DFT results

## RbErSbF7 [Cmcm, #63]
r2SCAN+rVV10 results
volume: 17 Å^3/atom

## Pb8Ti8O23 [Pm]
r2SCAN+U results
Λ50 (r2SCAN+U phonon BTE, 300 K): 11.1 nm
relative weight of four-phonon processes in the scattering of heat-conducting phonons at room temperature (r2SCAN+U Boltzmann transport): 12.7 %

## calcite-type GaBO3 [R-3c, #167], temperature: 300, grain: 20
Boltzmann equation in r2SCAN results
average κL at room temperature (BTE, r2SCAN): 17.11 W/mK
lattice contribution to the thermal conductivity along the least conducting axis at room temperature, calculated by solving the BTE with the r²SCAN functional: 16.91 W/mK
max/min LTC anisotropy at room temperature (DFT-r2SCAN + BTE): 1.04
average phonon linewidth-to-frequency ratio at room temperature from the Boltzmann transport equation with r2SCAN: 1.09 %
coherence fraction κC/(κP + κC) at room temperature from r2SCAN BTE calculations: 2.10 %
r²SCAN κl,avg at room temperature and grain size d = 20 nm: 6.8 W/mK

## Mg4Si3As6Te [R3, #146]
DD-RSH-CAM with spin-orbit coupling results
calculated band gap: 2.3 eV

## MgZnSe2 [P-4m2]
G0W0 with spin-orbit coupling results
calculated band gap: 3.5 eV

## Ba3Hg3Sb4 [I-43d]
r²SCAN results
ΔHf: -0.8 eV/atom

## MgAgP [F-43m, #216]
r²SCAN results
calculated band gap: 0.0 eV

## MgHf3S6 [I4_1/amd, #141], (001) surface
r2SCAN+rVV10 results
surface energy σ: 0.6 J m-2

## MoO3 [P6_3/m, #176], start: r²SCAN
GW (G0W0 from r2SCAN) results
calculated band gap: 5.0 eV
observed: MoO3 (orthorhombic alpha-MoO3, Pnma): band gap = 3.2 eV

## Ac2Be2O5 [C2/c, #15], (11-1) surface
r²SCAN results
surface energy σ: 1.1 J m-2

## CaTaN2 [R-3m, #166]
r²SCAN results
polarised reflectance contrast ΔR at 555 nm: 25 points

## SiC [P6_222, #180], gap: HSE06, wavelength: 589, thickness: 500
r2SCAN with independent particles and HSE06's gap, at 589 nm results
refractive index n at 589 nm (below the direct band gap): 3.18
Δn at 589 nm (for hν < direct Eg): 0.013